DFT results

WMoGe₂Si₂, (100) slab, film thickness ~8 Å, plane indexed on the ordered lattice, Sn replacing the outermost Ge atoms / PBEsol / electronic density of states near the Fermi level (within about 0.2 eV) 0.597 states/eV per atom
LaCuSb₂ (P4/nmm) / PBEsol / a-axis length 4.342 Å / c 10.19 Å / crystallographic density Dx 7.708 g cm⁻³ / average distance from each atom to its closest neighbor 2.898 Å / min. internuclear distance 2.644 Å [experimental value: a = 4.367, c = 10.373 Å (295 K, powder XRD with Si standard)]
TaWS₂Se₂ (P6̄m2), neutral W monovacancy, cell size N_atoms = 24 / PBE+D3(BJ) / mean radial displacement of the defect's first coordination shell (positive outward) 0.052 Å / largest atomic shift in the host crystal 0.093 Å
Zn₅SeTe₄(112̄0) (R3m), 4.2 Å thick layer / PBE / EA 2.67 eV